We ran LDA on rutile SnO₂(001) surface (space group P4₂/mnm) (thickness t = 6.4 Å) and found that its ionisation energy is 7.04 eV. Experimentally, SnO2 (P42/mnm) has an ionisation energy of 7.9 eV.
When Zn₅Se₄Te(100) surface (space group I4̄m2) (thickness t = 8.1 Å) is calculated with BLYP+D3(BJ), the conduction band minimum below the vacuum level is 3.35 eV.
We ran PBEsol on hexagonal FeGe(101̄0) surface (space group P6/mmm) (thickness t = 11.3 Å) and found that its density of states within about 0.2 eV of the Fermi energy is 0.896 states/eV per atom, its spin polarization P close to the Fermi level is -31.18 % and its max. atomic spin moment m_s is 1.676 μB.
We ran PBE on WMo(010) surface (space group Cmmm) (thickness t = 6.7 Å) and found that its mean nearest-neighbour distance is 2.687 Å, its film thickness (nucleus to nucleus) is 4.340 Å and its min. internuclear distance is 2.686 Å.
We ran LDA on a neutral Li vacancy in B32 LiGa (simulation box of 32 atoms) and found that its density of states within about 0.4 eV of the Fermi energy is 0.096 states/eV per atom.
We ran PBE on Ge substituting for Sn (next to 2 Co and 4 Fe) in FeCo2Sn3 (space group Pmma) (16.7% Ge) and found that its density of states within about 0.4 eV of the Fermi energy is 0.855 states/eV per atom, its spin polarization P close to the Fermi level is -24.36 %, its net spin magnetic moment per cell is 2.765 μB and its max. atomic spin moment m_s is 1.606 μB.
We ran PBEsol on the (010) surface of orthorhombic ZnSiN2 (space group Pna21) (12.5 Å film) and found that its conduction band minimum below the vacuum level is 3.53 eV.
We ran PET-OMAD-S (machine-learned potential) on Ag₄CaCdN₂I₂ (space group I4/mmm) and found that its isotropic shear modulus μ (Hill approximation) is 21.65 GPa, its VRH-averaged elastic modulus E is 59.36 GPa and its highest zone-center phonon frequency of the computed cell is 427.5 cm-1.
When SnGe(0001) surface (space group P6̄m2) (7.2 Å film with H-terminated surfaces) is calculated with PBEsol, the density of states within about 0.2 eV of the Fermi energy is 0.026 states/eV per atom.
We ran r²SCAN on Ga substituting for Zn (next to 3 Sn and 7 Zn) in Zn₃Sn (space group Pmmn) (dopant: Ga, 8.33%) (remark: doubtful: the cells may differ in a second way, such as a distortion that only some of them made, so their differences needn't come from the stated change) and found that its density of states within about 0.4 eV of the Fermi energy is 0.316 states/eV per atom.
When SnSiO4 (space group C2) is calculated with SevenNet-l3i5 (machine-learned potential), the E_f is -2.02 eV atom⁻¹.
We ran BLYP on the (010) surface of Pd2SiGe (space group Pmc21) (12.3 Å film) (remark: doubtful: it includes the strain energy of another functional's geometry) and found that its surface formation energy is 0.88 J/m2.
We ran MACE-MPA-0 (machine-learned potential) on Na₅InS₄ (space group P2₁/m) and found that its V/N is 24.2 A^3/atom.
When a neutral Zn vacancy (site 1 of 2) in MgZn₂O₃ (space group Cmc2₁) (24-atom cell, chemical potentials of the pure elements) is calculated with PBE, the formation energy E_f is 5.64 eV.
We ran MACE-MPA-0 (machine-learned potential) on B substituting for N in rock-salt HfN (space group Fm3̄m) (1 of 16 replaced) and found that its substitution energy is 1.52 eV.
We ran PBE on the (11-20) surface of ScInN2 (space group R-3m) (9.8 Å film) and found that its theoretical energy band gap is 0.47 eV.
When WMoPt₂ (space group Pmm2) is calculated with PBEsol, the density of states within about 0.4 eV of the Fermi energy is 0.648 states/eV per atom.
When Lu substituting for Th in ThTiB₄ (space group Cmmm) (1 of 4 replaced) is calculated with PBEsol, the density of states within about 0.4 eV of the Fermi energy is 0.359 states/eV per atom.
When vanadium substituting for W (site 1 of 2) in γ-WO₃ (1 of 8 replaced) is calculated with PBEsol (remark: doubtful), the net spin magnetic moment per cell is 0.333 μB and the max. atomic spin moment m_s is 0.065 μB.
We ran r²SCAN on cubic ZnS and found that its a-axis lattice constant is 5.389 Å. Experiment gives it a = 5.41 Å (quoted from Landolt-Börnstein).
We ran PBEsol on orthorhombic InS (space group Pnnm) and found that its theoretical direct band gap is 1.466 eV. Experimentally, InS (Pnnm) has a smallest direct gap of 2.58 eV (orthorhombic, single crystal, 10 K, optical absorption).
We ran LDA on Ti₂ZrCN₂(112̄0) surface (space group P3m1) (thickness t = 4.6 Å) and found that its theoretical energy band gap is 0.00 eV.
We ran PBEsol on the (111) surface of W (space group Im-3m) (3.6 Å film) and found that its density of states within about 0.2 eV of the Fermi energy is 1.684 states/eV per atom.
When a sheet of Zr2SnPtS8 (space group C2/m) (2 layers) is calculated with optB88-vdW, the conduction band minimum below the vacuum level is 5.57 eV.
When GeSi₃(112̄0) surface (space group R3m) (15.5 Å film with H-terminated surfaces) is calculated with r²SCAN, the conduction band minimum below the vacuum level is 3.62 eV.
When a neutral Se vacancy (site 4 of 4) in TaNbW₂Se₈ (space group Pmm2) (simulation box of 24 atoms) is calculated with rev-vdW-DF2 (remark: doubtful), the density of states within about 0.4 eV of the Fermi energy is 0.454 states/eV per atom.
We ran r²SCAN on a neutral Se vacancy in AuGaGeSe₄ (space group I4̄) (35-atom cell, chemical potentials of the pure elements) (remark: doubtful: it includes the strain energy of another functional's geometry) and found that its formation energy E_f is 1.54 eV.
We ran PBE on rock-salt VC and found that its density of states within about 0.2 eV of the Fermi energy is 0.567 states/eV per atom and its average Fermi velocity is 4.649 10⁵ m/s.
When Cu₃Ni₃Se₅S (space group P3m1) is calculated with PBEsol, the E_f is -0.16 eV atom⁻¹.
When Pt2SSe2Te (space group Cm) is calculated with PBE, the a-axis lattice constant is 12.37 Å, the b-axis length is 3.820 Å, the c-axis length is 6.603 Å, the calculated density is 8.840 g/cm³, the mean nearest-neighbour distance is 2.527 Å and the lattice parameter β (conventional cell) is 121.5 deg.
When Nb substituting for Ta (site 1 of 2) in Ta₃Ti₂C₅ (space group C2/m) (dopant: Nb, 16.7%) is calculated with PBEsol, the a-axis lattice constant is 10.29 Å, the b-axis length is 3.106 Å, the c-axis length is 7.609 Å, the mean dopant-site bond length (CN = 6) is 2.211 Å and the ΔV/V (per-atom volumes) is -0.012 %.
When a neutral O vacancy (site 3 of 3) in KLaTi₂O₆ (space group Amm2) (simulation box of 30 atoms) is calculated with PBE, the max. displacement of host atoms is 0.218 Å.